- cubic V6AlGe [Pm-3], neutral vanadium antisite on the Ge site, periodic cell with 32 atoms: GGA-PBEsol DOS within ~0.4 eV of EF 1.304 states/eV per atom, total spin moment ms of the cell 0.000 μ_B, largest atomic spin magnetic moment 0.000 μ_B
- H2CdO2 [Cm], Ag substituting for Cd, 1 in 6: GW (G0W0 from HSE06) (remark: doubtful) theoretical largest gap near EF 3.374 eV; vs observed: H2CdO2 (P-3m1): band gap = 4.45 eV (nanostructure, 40 nm, optical absorption)
- orthorhombic Sc2ZrNiAu2Al3 [Amm2]: GGA-PBEsol Debye temperature from elastic constants 362.5 K
- Y6NiIn2 [P-62m]: r²SCAN unit-cell parameter a 8.735 Å, c-axis lattice parameter 3.770 Å
- β-Nb2C, Ce substitutional on Nb (Ce(Nb)), 1/18 substitution: r2SCAN+SOC DOS within ~0.4 eV of EF 0.576 states/eV per atom
- orthorhombic BaHg2 [Imma], (110) slab, 10.8 Å slab: WC surface energy per unit area 1.1 J m⁻²
- tetragonal MoCoRhCu [I-4m2]: HSE03 S-wave velocity of the polycrystalline material 3.100 km/s, Debye temperature from elastic constants 444.7 K
- monoclinic La3SnO3 [C2/m], Bi substitutional on Sn (Bi(Sn)), 1/4 substitution: HSE03 (remark: doubtful: the average over energy may be far from the value at the Fermi level itself, and can even change the other way) DOS within ~0.4 eV of EF 0.174 states/eV per atom
- tetragonal LaRhSn3 [I4mm], (100) slab, 4.7 Å slab: GGA-PBEsol theoretical Eg 0.0 eV
- Ni6Zn2N [P4/mmm]: vdW-DF3-opt1 DOS within ~0.4 eV of EF 0.764 states/eV per atom
- hexagonal Sc2CoAl3 [P63/mmc], (10-10) slab, 13.6 Å slab: HSE electron work function 3.6 eV
- rhombohedral BaRuIn3 [R-3m], Ag substitutional on Ru (Ag(Ru)), 1/7 substitution: GGA-PBEsol DOS within ~0.4 eV of EF 0.509 states/eV per atom
- trigonal Cd3ZnS3Te [P3m1], neutral Zn antisite on the Te site (Zn(Te)), periodic cell with 32 atoms: mBEEF theoretical energy of the lowest unoccupied state relative to the highest occupied state 0.140 eV
- rhombohedral Ir3InB [R-3m], Mg substitutional on In (Mg(In)), 1/7 substitution: r²SCAN ΔE_sub -1.0 eV
- tetragonal ScRhAu2 [I-4m2]: PET-OMat-S (machine-learned potential) incompressibility 144 GPa
- rhombohedral CsCaI3 [R-3c], (10-10) slab, 7.5 Å slab: r²SCAN surface energy per unit area 0.2 J m⁻²
- ZrV2O7 [Pa-3], Bi substituting for Zr, 1 in 4: TASK total spin moment ms of the cell 1 μ_B, largest atomic spin magnetic moment 0.215 μ_B
- trigonal MgLa3Al2 [P-3m1], Zr substitutional on La (Zr(La)) (next to 4 Al and 4 Mg), 1/18 substitution: GGA-PBEsol DOS within ~0.4 eV of EF 0.728 states/eV per atom
- tetragonal Fe4NiAl5 [P4/mmm], (110) slab, 4.0 Å slab: r²SCAN DOS within ~0.2 eV of EF 0.533 states/eV per atom, spin polarization around the Fermi energy -34.72 %, largest atomic spin magnetic moment 2.747 μ_B
- tetragonal TiPd2Sn [I4/mmm], (100) slab, 8.5 Å slab: TM DOS within ~0.2 eV of EF 1.026 states/eV per atom
- stannite Ag2ZnSnS4, Se substitutional on Ag (Se(Ag)), 1/10 substitution: r²SCAN ΔE_sub 2.3 eV
- monoclinic Ga4TeS3 [Cm], ultrathin sheet, 2-layer slab: HSE06+D3 theoretical Eg 2.0 eV
- MoCoP [Pnma], (100) surface, 8.6 Å film: DFT-LDA DOS within ~0.2 eV of EF 0.896 states/eV per atom
- Sc3Pd2Al3Ga [P-6]: SevenNet-0 (machine-learned potential) heat of formation -0.8 eV/atom
- FePt3Cu4 [P-1]: PBEsol+DMFT largest local d moment surviving at long times in the paramagnet 2.652 μ_B, largest instantaneous d-shell magnetic moment 2.820 μ_B
- trigonal PdPtGe [P3m1]: GGA-PBEsol c33 156.9 GPa, c44 67.63 GPa, polycrystalline Poisson's ratio ν (Hill average) 0.360, polycrystalline longitudinal elastic wave velocity vl 4.201 km/s, S-wave velocity of the polycrystalline material 1.966 km/s, Debye temperature from elastic constants 263.0 K
- monoclinic IrNiAg5 [Cm]: MACE-MPA-0 (machine-learned potential) heat of formation 0.3 eV/atom
- cubic InCo3N [Pm-3m]: HSE largest atomic spin magnetic moment 1.094 μ_B
- monoclinic K2C4N4IBr [C2/m]: GGA-PBEsol electron band mass 1.52 m₀
- Pd4Au3 [Immm]: MACE-MPA-0 (machine-learned potential) heat of formation -0.1 eV/atom
- tetragonal Ca2Pd3AuSi4 [P-4m2], In substitutional on Au (In(Au)), 1/4 substitution: OFR2 DOS within ~0.4 eV of EF 0.444 states/eV per atom
- monoclinic Au2Pd3Sn2 [C2/m]: SOGGA DOS within ~0.2 eV of EF 0.324 states/eV per atom